First-principles data

Q: What does HSE06 give for Au$_{2}$AsPO$_{8}$ (space group C2) (+3.6% uniaxial strain along [010])?
A: The calculated direct band gap is 3.597 eV.

Task: estimate the vdW-DF2 result for VNO$_{2}$F$_{6}$ (space group Cmmm) (remark: without LO-TO splitting).
Answer: top zone-centre optical mode 2186 cm-1

Q: What does optB88-vdW give for Ge$_{5}$C (space group P2$_{1}$) (remark: doubtful: it includes the strain energy of another functional's geometry)?
A: The ΔE$_{f}$ is 0.52 eV atom⁻¹.

Task: estimate the HSE12s+SOC result for BaCu$_{4}$As$_{2}$ (space group Cmmm) (+2.4% biaxial strain in the (100) plane).
Answer: electronic density of states near the Fermi level (within about 0.2 eV) 0.265 states/eV per atom and average in-plane normal stress (+ tensile, − compressive) 2.844 GPa

Task: estimate the r²SCAN result for ordered PtAl$_{0.25}$Ga$_{0.75}$Ge (space group P$\bar{4}$3m).
Answer: electronic density of states near the Fermi level (within about 0.4 eV) 0.292 states/eV per atom and energy relative to the composition-weighted average of PtAlGe and PtGaGe in their F$\bar{4}$3m forms 0.258 meV atom⁻¹

Q: What does rVV10 give for HfTe$_{2}$ (space group P6$_{3}$mc) (on the lattice of TiTe2)?
A: The electronic density of states near the Fermi level (within about 0.2 eV) is 0.343 states/eV per atom.

Task: estimate the r2SCAN+D3(BJ) result for AlAsO$_{4}$ (space group I4$_{1}$/amd).
Answer: average volume per atom 9.7 Å^3/atom
When AlAsO4 (P3121) is measured, the volume is 13.68 Å³/atom (diffraction).

Task: estimate the r²SCAN result for rock salt SrSe (space group Fm$\bar{3}$m) (-3.6% biaxial strain in the (001) plane).
Answer: density 4.761 g/cm3, average nearest-neighbor distance 3.026 Å, minimum first-shell distance around Se 3.026 Å, longest Se–neighbour distance in the first coordination sphere 3.173 Å and out-of-plane strain ε$_{⊥}$ for the (001) orientation 1.099 %
In the lab, unstrained SrSe (Fm-3m) shows a density of 4.54 g/cm³.

Task: estimate the AM05 result for alpha-GeTe (space group R3m) (+1.5% shear strain between [0001] and [1-100]).
Answer: strain energy E$_{s}$ 0.676 meV atom⁻¹ and shearing stress (τ) 0.555 GPa

Task: estimate the TM result for MgCo2B2 (space group I4/mmm).
Answer: ΔE$_{f}$ -0.29 eV atom⁻¹

Q: What does HISS give for NiAs-type SnCu (space group P6$_{3}$/mmc) (+2% biaxial strain in the (0001) plane, other dimensions held) (remark: without LO-TO splitting)?
A: The top zone-centre optical mode is 224 cm-1.

Task: estimate the rVV10 result for SnMn2S6 (space group P-3m1) (on the lattice of TiMn2S6) (remark: without LO-TO splitting).
Answer: top zone-centre optical mode 383 cm-1

Task: estimate the vdW-DF2 result for SrNiCl$_{6}$ (space group R$\bar{3}$m).
Answer: ΔE$_{f}$ -1.39 eV atom⁻¹

Q: What does PET-OMat-S (machine-learned potential) give for La$_{3}$Y$_{3}$InGa$_{2}$Ge$_{3}$ (space group C2)?
A: The lowest zone-center optical phonon frequency (negative if imaginary) is 65.59 cm-1.

Task: estimate the HSE06 result for β-cristobalite-type GeO$_{2}$ (space group I$\bar{4}$2d) (-1.2% uniaxial strain along [001]).
Answer: calculated direct band gap 6.050 eV, strain energy E$_{s}$ 0.339 meV atom⁻¹ and longitudinal stress in uniaxial tension (+) or compression (−) -0.417 GPa
Experiment gives unstrained GeO2 (rutile, P42/mnm) a band gap of 4.6 eV.

Q: What does HSE06 give for In3Ga5P2As6 (space group R3m) (+0.8% biaxial strain in the (0001) plane)?
A: The calculated energy band gap is 0.62 eV.

Task: estimate the PBEsol result for LaSn (space group Cmcm).
Answer: average volume per atom 30.9 Å^3/atom

Task: estimate the r²SCAN result for Au$_{3}$In$_{2}$GaO$_{6}$ (space group C2/m) (remark: without LO-TO splitting).
Answer: top zone-centre optical mode 657 cm-1

Task: estimate the PBEsol result for Sc$_{2}$AlN$_{3}$ (space group Immm) (at 6 GPa).
Answer: average volume per atom 10.0 Å^3/atom

Task: estimate the SevenNet-l3i5 (machine-learned potential) result for ordered YCuGe$_{0.5}$Sn$_{0.5}$ (space group P$\bar{6}$m2).
Answer: lowest zone-center optical phonon frequency (negative if imaginary) -69.89 cm-1

Task: estimate the HISS result for TaZr2Mn (space group Immm).
Answer: average volume per atom 18.4 Å^3/atom

Task: estimate the PBEsol result for RuPt$_{3}$ (space group Pm$\bar{3}$m).
Answer: S-wave velocity of the polycrystalline material 2.513 km/s and Debye characteristic temperature from elastic data 343.0 K

Task: estimate the r²SCAN result for RbO$_{2}$Cl (space group Cmcm) (on the lattice of KO2Cl).
Answer: static dielectric constant κ 5.1

Q: What does r2SCAN+rVV10 give for ZrNbMo (space group I4mm)?
A: The electronic density of states near the Fermi level (within about 0.2 eV) is 1.167 states/eV per atom and the average electron speed at the Fermi level is 3.408 10⁵ m/s.

Task: estimate the PBE0+SOC result for Cd$_{2}$GaBiO$_{6}$ (space group R3) (on the lattice of Cd2AlBiO6).
Answer: lowest zone-center optical phonon frequency (negative if imaginary) 95.18 cm-1

Q: What does MACE-MPA-0+D3(BJ) (machine-learned potential) give for Sb2Se2Te (space group R-3m) (+3% shear strain between [11-20] and [0001])?
A: The lowest zone-center optical phonon frequency (negative if imaginary) is 58.02 cm-1.

Q: What does PET-OMat-S (machine-learned potential) give for MgAuPtAl (space group F$\bar{4}$3m)?
A: The lowest zone-center optical phonon frequency (negative if imaginary) is 68.64 cm-1.

Q: What does HSE06 give for Zr$_{3}$CuAl$_{3}$Sn$_{2}$ (space group P$\bar{6}$2m)?
A: The calculated energy band gap is 0.00 eV.

Task: estimate the HSE06 result for Ca$_{4}$TeSeF$_{4}$ (space group Cmmm) (+2% biaxial strain in the (001) plane) (remark: without LO-TO splitting).
Answer: top zone-centre optical mode 372 cm-1

Task: estimate the PBEsol result for ordered Mg$_{0.8}$Zn$_{0.2}$S$_{0.6}$Se$_{0.4}$ (space group Cm).
Answer: effective mass of electrons 0.21 m_e

Q: What does rev-vdW-DF2 give for Sn$_{2}$TiSe$_{6}$ (space group C2/m)?
A: The electronic density of states near the Fermi level (within about 0.2 eV) is 0.348 states/eV per atom.

Q: What does r²SCAN give for ordered Hf$_{0.5}$Ti$_{1.5}$Zr$_{2}$N (space group Fmmm)?
A: The average volume per atom is 16.9 Å^3/atom.